DFT results

compound  symmetry  system  experiment  functional  remark  result
As4 Ga3 In3 P2  Cm  -  -  PBEsol  -  lattice constant a 17.91 Å; cell length b 4.102 Å; length of lattice vector c 8.230 Å; mass per unit volume 5.170 g/cm3; average distance from each atom to its closest neighbor 2.456 Å; conventional-cell β 103.5 °
silicon dioxide  Fddd  ε_[100] = -0.5%, uniaxial  unstrained SiO2 (P3121): volume = 12.58 Å³/atom (diffraction)  PBE  -  volume 14 Å³/atom
O8 Si3 Sn1  C2  -  -  PBE  -  computed direct band gap 3.038 eV
famatinite Cu3SbS4  I-42m  (100)-plane biaxial strain: +3%  -  r²SCAN  -  density of electronic states g(E) within roughly 0.2 eV on either side of the Fermi level 0.165 states/eV per atom; strain energy per atom 8.409 meV per atom; avg. in-plane stress (+ = tension) 2.357 GPa
α-lithium metaborate  -  ε_[001] = -2.25%, uniaxial  unstrained LiBO2 (P21/c): optical gap = 7.56 eV (vacuum-UV transmission cutoff)  HSE06@PBE  -  computed bandgap energy 7.6 eV
dhcp palladium  P6_3/mmc  (0001)-plane biaxial strain: +2%  -  PBE  -  lattice strain Δd/d_0 of the (0001) planes -1.951 %
Al1 Cu2 Ga1 O4  P-3m1  (0001)-plane biaxial strain: +3%  -  PBE0  -  computed direct band gap 4.636 eV
O1 Sn2  P-3m1  -  -  r²SCAN  -  density of electronic states g(E) within roughly 0.2 eV on either side of the Fermi level 0.359 states/eV per atom; mean Fermi velocity ⟨v_F⟩ 10.55 10⁵ m/s
O6 Ru1 Sr2 Ti1  I4/m  -  -  MACE-MPA-0 (machine-learned potential)  -  lowest zone-center optical phonon frequency (negative if imaginary) 12.23 1/cm
V4GaS8  F-43m  +1.2% uniaxial strain along [001]  unstrained V4GaS8 (F-43m): saturation moment per atom = 0.062 μB  PBE  -  magnetic moment 0.4 Bohr magnetons per atom
Na1 Sb1 Se1 Te1  -  two-dimensional structure, +1.2% uniaxial strain along the shortest lattice vector  -  PBEsol  -  ionization potential (IP) 4.9 eV
As1 In2 P1  P-4m2  (110)-plane biaxial strain: -0.8%  -  GFN1-xTB (tight binding)  -  lowest zone-center optical phonon frequency (negative if imaginary) 30.34 1/cm
Ba1 O6 Pb1 Sn2  P4/mmm  ε_[110] = -1%, uniaxial  -  SevenNet-l3i5 (machine-learned potential)  -  volume 14 Å³/atom
InGaS2  R3m  +2% biaxial strain in the (0001) plane, other dimensions held  -  MACE-MPA-0+D3(BJ) (machine-learned potential)  without LO-TO splitting  maximum zone-center phonon frequency (no LO-TO splitting) 307 1/cm
C2 Li2 Pt1  P-3m1  under uniaxial strain of +1% in the [11-20] direction, other dimensions fixed  -  r²SCAN  -  average distance from each atom to its closest neighbor 1.808 Å; shortest C nearest-neighbour distance 1.262 Å; longest C bond length in the first coordination shell 1.262 Å
Ga2AlSb3  I-4m2  -  -  r²SCAN+D3(BJ)  -  bulk modulus B 57 GPa